{"compound": "Hf₂BN", "space_group": "Fd-3m", "method": "DFT-r2SCAN", "V/N [Å3/atom]": 12.8}
{"compound": "Cs₃LuI₆", "space_group": "C2", "method": "r²SCAN+rVV10", "V/N [Å3/atom]": 56.4}
{"compound": "SmCd3", "space_group": "P63/mmc", "method": "DFT-r2SCAN", "V/N [Å3/atom]": 24.4}
{"compound": "MnHf2O5", "space_group": "Cmcm", "method": "DFT-PBE", "V/N [Å3/atom]": 14.0}
{"compound": "Cs4MoO5", "space_group": "I-4", "method": "r²SCAN+rVV10", "V/N [Å3/atom]": 27.2}
{"compound": "Li₃Zr₃N₅", "space_group": "R3m", "method": "DFT-r2SCAN", "V/N [Å3/atom]": 11.4}
{"compound": "Pu₄Ru₃Hg₂", "space_group": "P-3m1", "method": "DFT-PBE", "V/N [Å3/atom]": 21.2}
{"compound": "Cs₃Sn₃Bi", "space_group": "P6₃", "method": "r²SCAN+rVV10", "V/N [Å3/atom]": 54.2}
{"compound": "La₉Rh₂Si₂P₇", "space_group": "I4/mmm", "method": "DFT-r2SCAN", "V/N [Å3/atom]": 26.1}
{"compound": "Rh3BeCd", "space_group": "Pm-3m", "method": "DFT-r2SCAN", "V/N [Å3/atom]": 14.3}
{"compound": "Be₃B₂O₆", "space_group": "Cm", "method": "DFT-r2SCAN", "V/N [Å3/atom]": 7.0}
{"compound": "SrOs₂Al₂B", "space_group": "P4/mmm", "method": "DFT-r2SCAN", "V/N [Å3/atom]": 17.1}
{"compound": "CaBe₃O₄", "space_group": "C2", "method": "DFT-r2SCAN", "V/N [Å3/atom]": 10.1}
{"compound": "CuAl₄As₃S₂", "space_group": "I-4m2", "method": "r²SCAN+rVV10", "V/N [Å3/atom]": 20.8}
{"compound": "rubidium ferrite", "space_group": "P6₃22", "method": "r²SCAN+U", "V/N [Å3/atom]": 17.2, "experiment": "RbFeO2 (Pbca): volume = 16.86 Å³/atom (298 K, diffraction)"}
{"compound": "Mo₃Se₃I", "space_group": "R-3", "method": "DFT-r2SCAN", "V/N [Å3/atom]": 23.3}
{"compound": "Gd₄CH₂Se₃", "space_group": "P6₃/mmc", "method": "DFT-PBE", "V/N [Å3/atom]": 18.8}
{"compound": "La13Mn2Cu2Ag2", "space_group": "Immm", "method": "DFT-r2SCAN", "V/N [Å3/atom]": 31.7}
{"compound": "RbMgBr3", "space_group": "P4/mbm", "method": "DFT-r2SCAN", "V/N [Å3/atom]": 30.2}
{"compound": "CaMoO₃", "space_group": "P-1", "method": "r²SCAN+U", "V/N [Å3/atom]": 13.1, "experiment": "CaMoO3 (Pnma): volume = 11.84 Å³/atom (diffraction)"}
{"compound": "NaPrMn2O6", "space_group": "Cmmm", "method": "DFT-r2SCAN", "V/N [Å3/atom]": 10.5}
{"compound": "Ca₂Co₃Ge₅", "space_group": "C2/c", "method": "DFT-r2SCAN", "V/N [Å3/atom]": 16.3}
{"compound": "SiAsH", "space_group": "P3m1", "method": "DFT-r2SCAN", "V/N [Å3/atom]": 20.6}
{"compound": "Cs₂V₂HBr₅", "space_group": "Ama2", "method": "r²SCAN+U", "V/N [Å3/atom]": 31.1}